DFT results

- TiO2 (P3121), N substituting for O, 1 in 18: GGA-PBE substitution energy E_sub 5.4 eV
- (100)-oriented monoclinic NiPdSi₂ surface (P2₁), 4.5 Å film: GGA-PBE electronic density of states near the Fermi level (within about 0.2 eV) 0.407 states/eV per atom
- zinc-blende SiGe (F-43m): WC GH 56.11 GPa, Young's modulus (Voigt–Reuss–Hill average) 137.0 GPa, isotropic Poisson ratio (VRH) 0.221, aggregate compressional wave velocity VP 6.336 km s⁻¹, transverse wave speed cT in a polycrystalline solid 3.793 km s⁻¹, elastic-constant Debye temperature TD 449.8 K
- (010)-oriented monoclinic BaSeS surface (Cc), 9.9 Å film: HSE06@PBE ionization potential (IP) 5.0 eV
- rhombohedral AlCuTe₂ (R-3m), neutral Cu_Al, 28-atom cell: GGA-PBEsol electronic density of states near the Fermi level (within about 0.4 eV) 0.450 states/eV per atom
- Sn2GeSi3N8 (Pm): GGA-PBEsol unit-cell edge length a 7.933 Å, length of lattice vector b 3.103 Å, c lattice constant 7.978 Å
- (010)-oriented orthorhombic AlIn₂P₂Sb surface (Imm2), 4.2 Å film: PW91 ionization potential (IP) 4.6 eV
- NiTeSe (P3m1), (11-20) surface, 5.6 Å film: GGA-PBEsol work function Φ 4.9 eV
- (010)-oriented orthorhombic Si₂N₂O surface (Cmc2₁), 11.1 Å film: GGA-PBE calculated lowest direct band-gap energy E_dir 3.182 eV
- Fe2CoNi (P4/mmm): DFT-LDA (remark: doubtful: it includes the strain energy of another functional's geometry) formation energy 0.1 eV atom⁻¹
- BaCd2Sb2 (P-3m1): GGA-PBEsol unit-cell edge length a 4.777 Å, c lattice constant 7.995 Å, mass density 6.365 g/cc, mean distance to the closest neighbouring atom 2.998 Å, shortest interatomic distance d_min 2.880 Å; vs experiment: a = 4.77, c = 8.08 Å (single crystal, single-crystal X-ray diffraction)
- (11-20)-oriented rhombohedral BiTlSeTe surface (R3m), 6.6 Å film: optB88-vdW ionization potential (IP) 4.5 eV
- InGa4As3Sb2 (Cm): PET-OMAD-S (machine-learned potential) GH 29.09 GPa, Young's modulus (Voigt–Reuss–Hill average) 74.00 GPa
- CuAsS, (001) film, about 11 Å thick, with Bi for the outermost As: GGA-PBE calculated bandgap 0.0 eV
- (0001)-oriented hcp Al surface, 4.7 Å film: MS2 (remark: doubtful) electronic density of states near the Fermi level (within about 0.2 eV) 0.600 states/eV per atom
- trigonal WSSe (P-3m1), neutral Se_S, 24-atom cell, from the pure elements: GGA-PBEsol (remark: doubtful: it includes the strain energy of another functional's geometry) E_f 0.5 eV
- cubic FePbGeTaO₆ (F-43m): GGA-PBEsol (remark: doubtful: it includes the strain energy of another functional's geometry) mixing energy relative to FePb₂TaO₆ and FeGe₂TaO₆ in the Fm-3m structure 32.27 meV atom⁻¹
- (110)-oriented cubic AlP surface, 7.7 Å film: GGA-PBEsol ionization potential (IP) 5.8 eV
- Si4GeSn3 (R3m): DFT-LDA compression modulus 69 GPa
- (100)-oriented tetragonal ordered Na₀.₅Li₀.₅GaTe₂ surface (I-4), 13.5 Å film: SevenNet-l3i5 (machine-learned potential) surface energy σ 0.3 J/m²
- (010)-oriented orthorhombic ReThB₄ surface (Cmmm), 4.8 Å film: r2SCAN+SOC (remark: doubtful: it includes the strain energy of another functional's geometry) surface energy σ 2.5 J/m²
- monoclinic Sb₆SSe₂Te₆ (Cm), neutral Sᵢ, 30-atom cell: HSE06@PBE calculated largest energy gap near the Fermi level 0.638 eV, calculated occupied-unoccupied gap 0.638 eV
- monoclinic Al₂InN₃ (Cm): HSE06@PBE calculated largest energy gap near the Fermi level 2.791 eV, calculated occupied-unoccupied gap 2.791 eV
- tetragonal ordered K₀.₅Na₀.₅BrF₄ (I422), neutral Brᵢ, 24-atom cell: GGA-PBE total magnetic moment per cell 1 μB, largest atomic spin magnetic moment 0.338 μB
- (100)-oriented tetragonal ZrO₂ surface (P4₂/nmc), 3.6 Å film: GGA-PBEsol calculated bandgap 3.6 eV; vs experiment: bulk ZrO2 (tetragonal, P42/nmc): band gap = 5.8 eV
- CaCd2As2 (P-3m1), (11-20) surface, 8.9 Å film: GGA-PBE EA 3.9 eV
- (11-20)-oriented hexagonal MoHfN₂ surface (P-6m2), 4.5 Å film: GGA-PBEsol mean distance to the closest neighbouring atom 2.032 Å, extent of the slab's atomic coordinates along the surface normal 2.986 Å, shortest interatomic distance d_min 2.006 Å
- (0001)-oriented alpha-quartz SiO₂ surface (P3₁21), 9.1 Å film: HSE06@PBE calculated lowest direct band-gap energy E_dir 5.682 eV; vs experiment: bulk SiO2 (P42/mnm): optical gap = 8.75 eV (single crystal, 290 K, optical absorption threshold)
- (0001)-oriented hcp Cu surface, 10.3 Å film: GGA-PBEsol surface energy σ 1.6 J/m²; vs experiment: Cu (Fm-3m): mean surface energy = 1.75 J/m² (in ultra high vacuum or helium)
- monoclinic ReCrO₆ (P2₁/m): rev-vdW-DF2 mass density 5.883 g/cc, mean distance to the closest neighbouring atom 1.741 Å, unit-cell edge length a 3.819 Å, length of lattice vector b 3.632 Å, c lattice constant 13.60 Å, angle β between the conventional lattice vectors a and c 91.06 deg
- (100)-oriented orthorhombic Ni₂MgP surface (Pnma), 12.8 Å film: GGA-PBEsol electronic density of states near the Fermi level (within about 0.2 eV) 0.409 states/eV per atom
- rock salt ScC (Fm-3m): MACE-MPA-0 (machine-learned potential) V/N 13 Å^3/atom